First-principles data

- monoclinic lanthanum cerium oxide La2Ce4O11 (P2_1/c, #14): r2SCAN ΔE_f -3.7 eV per atom
- monoclinic nickel copper germanide NiCu4Ge (P2_1/m, #11): r2SCAN ΔE_f 0.0 eV per atom
- BaPdSe (P213): r2SCAN ΔE_f -1.3 eV per atom
- orthorhombic Be2Zn3Al5As5Te5 (P222_1, #17): r2SCAN ΔE_f -0.6 eV per atom
- cubic intermetallic PdSn2 (F-43m, #216): r2SCAN ΔE_f -0.3 eV per atom; vs experimental value: PdSn2 (I41/acd): formation enthalpy = -150 kJ/mol, or -0.518 eV per atom (at 300 K, by direct drop calorimetry)
- hexagonal sodium lithium oxide NaLiO (P6_3/mmc, #194): r2SCAN ΔE_f -1.6 eV per atom
- Sr2SbAs3O12 (C2/m): HSE06 ΔE_f -1.8 eV per atom
- cubic magnesium mercury selenide MgHg3Se4 (P-43m, #215): r²SCAN+rVV10 ΔE_f -0.5 eV per atom
- monoclinic cobalt aluminum telluride CoAlTe (C2/m, #12): r²SCAN+rVV10 ΔE_f -0.1 eV per atom
- Th5Ni2Sb4Te4 (I-4): r²SCAN+rVV10 ΔE_f -1.1 eV per atom
- orthorhombic tantalum selenide Ta4Se9 (Amm2, #38): r²SCAN+rVV10 ΔE_f -0.8 eV per atom
- monoclinic copper selenide Cu29Se16 (Pm, #6): r2SCAN ΔE_f -0.1 eV per atom
- TlBaMg2VO4(PO4)2 (P-3): r²SCAN+rVV10 ΔE_f -2.5 eV per atom
- rhombohedral Li2CaMg2ON2 (R-3m, #166): r²SCAN+rVV10 ΔE_f -1.4 eV per atom
- triclinic (NH4)2ThW6(S2)6(S6)S2Br8Cl6 (P-1, #2): HSE06+D3 ΔE_f -0.6 eV per atom
- trigonal cesium thorium phosphide CsTh2P3 (P-3m1, #164): r²SCAN+rVV10 ΔE_f -1.3 eV per atom